DFT results

rhombohedral AsI₃ (No. 148), under an applied pressure of 2 GPa
functional: rev-vdW-DF2
volume: 33.4 A^3/atom
measured: AsI3 (R-3) at ambient pressure: volume = 40.19 Å³/atom (diffraction)

rhombohedral AuZn (No. 166)
functional: AM05
volume: 15.5 A^3/atom
measured: AuZn (Pm-3m): volume = 16.23 Å³/atom (diffraction)

Ag (Im-3m)
functional: GFN1-xTB (tight binding)
elastic stiffness constant C11: 98.57 GPa
elastic stiffness constant C12: 114.9 GPa
elastic stiffness constant C44: 45.04 GPa

monoclinic NaMgBO₃ (No. 15)
functional: PBEsol
static k value: 8.2

beta-Sn₃N₄ (No. 176)
functional: PET-MAD-S 1.6 (machine-learned potential)
remark: without LO-TO splitting
highest optical phonon frequency at Γ: 754 cm^-1

trigonal CuCdGaO₃ (No. 156), under an applied pressure of 8 GPa
functional: LDA
electronic density of states near the Fermi level (within about 0.2 eV): 0.619 states/eV per atom

cubic PbBF₄I (No. 216)
functional: revPBE
volume: 19.2 A^3/atom

orthorhombic VNbO₄ (No. 47)
functional: PBE
longest center-to-vertex distance in the O coordination polyhedron: 2.046 angstrom

rock-salt ZnO (Fm-3m)
functional: PET-OMat-S (machine-learned potential)
volume: 10.2 A^3/atom
measured: ZnO (P63mc): volume = 11.90 Å³/atom (293 K, diffraction)

orthorhombic ordered W₀.₅Mo₀.₅ (No. 65)
functional: PBEsol
polycrystalline longitudinal elastic wave velocity vl: 5.738 km/s
S-wave velocity of the polycrystalline material: 3.075 km/s
elastic Debye temperature θD: 409.6 K

alpha′-NaV₂O₅, relaxed from the Pmn2_1 phase
functional: PBEsol
volume: 12.2 A^3/atom
measured: volume = 12.25 Å³/atom (295 K, diffraction)

triclinic NiTa₂O₆ (No. 2)
functional: vdW-DF-C09
theoretical VBM–CBM gap: 0.84 eV